Calculated properties

Within DFT-PBE, trigonal ZnBeS₂ [P3m1] (-1.5% isotropic strain within the (0001) plane) is found to have a cell volume per atom of 16.9 Å³ per atom.

Within DFT-r2SCAN, ferroelectric sodium nitrite (+0.5% isotropic strain within the (010) plane) is found to have a b-axis length of 5.370 Å, a c-axis length of 5.525 Å, a crystallographic density Dx of 2.223 g/cm³, an average nearest-neighbour interatomic distance of 1.556 Å and a perpendicular strain ε⊥ along the (010) normal of -0.258 %. Experimentally, NaNO2 (Imm2) has a = 3.642, b = 5.375, c = 5.653 Å (diffraction, on the paper's own axes). Experimentally, unstrained NaNO2 (Imm2) has a density of 2.168 g/cm³ (given as specific gravity).

GaBP2 [P3m1] was studied in DFT-PBE, where its me* equals 0.33 m0.

Within revPBE, tetragonal AlB₂N₃ [I-4m2] (-1.6% isotropic strain within the (001) plane) is found to have an E_strained − E_unstrained of 7.517 meV atom⁻¹ and a mean biaxial stress (tension positive) of -10.02 GPa.

Within PET-OMAD-S (machine-learned potential), antifluorite magnesium silicide is found to have a Poisson's ratio (Hill) of 0.186, a longitudinal sound speed in the polycrystalline material of 7.260 km s⁻¹, a polycrystalline transverse sound velocity of 4.508 km s⁻¹ and a Debye temperature ΘD from the average sound velocity of 535.7 K. In experiments on Mg2Si (Fm-3m), the Poisson's ratio is 0.18 and the Debye temperature is 578 K (from elastic constants, from measured elastic constants).

w-boron nitride [P6₃mc] was studied in DFT-PBE, where its me* equals 0.42 m0.

Within MACE-MPA-0 (machine-learned potential), cubic AuLi₃O [Pm-3m] is found to have a cell volume per atom of 12.8 Å³ per atom.

Within DFT-PBEsol, cubic TiAgRhRu [F-43m] is found to have an electronic density of states near the Fermi level (within about 0.2 eV) of 1.317 states/eV per atom, a mean Fermi velocity ⟨vF⟩ of 2.260 10⁵ m/s, a Hill shear modulus of 35.60 GPa, a Young's modulus (Voigt–Reuss–Hill average) of 101.1 GPa, an elastic stiffness constant C11 of 221.6 GPa and an elastic stiffness constant C12 of 205.8 GPa.

Within DFT-r2SCAN, KTaO3 [Pm-3m] (remark: doubtful) is found to have a harmonic mean of the directional hole effective masses of 1.469 m0.

half-Heusler IrTiSb was studied in PET-OMAD-S (machine-learned potential), where its compression modulus equals 178 GPa.

CrB-type calcium monosilicide was studied in PET-OMAD-S (machine-learned potential), where its cell volume per atom equals 23.0 Å³ per atom. Measurements on it find a volume of 24.22 Å³/atom (diffraction).

RbKMg2F6 [Fm-3m] was studied in PET-OMAD-S (machine-learned potential), where its Hill shear modulus equals 45.28 GPa, its Young's modulus (Voigt–Reuss–Hill average) equals 112.5 GPa, its maximum zone-centre vibrational frequency of the computational cell equals 475.4 cm⁻¹, its energy of mixing ΔE_mix (reference states: KMgF₃ and RbMgF₃, both in space group Pm-3m) equals 1.896 meV atom⁻¹, its Poisson's ratio (Hill) equals 0.242 and its longitudinal sound speed in the polycrystalline material equals 6.042 km s⁻¹.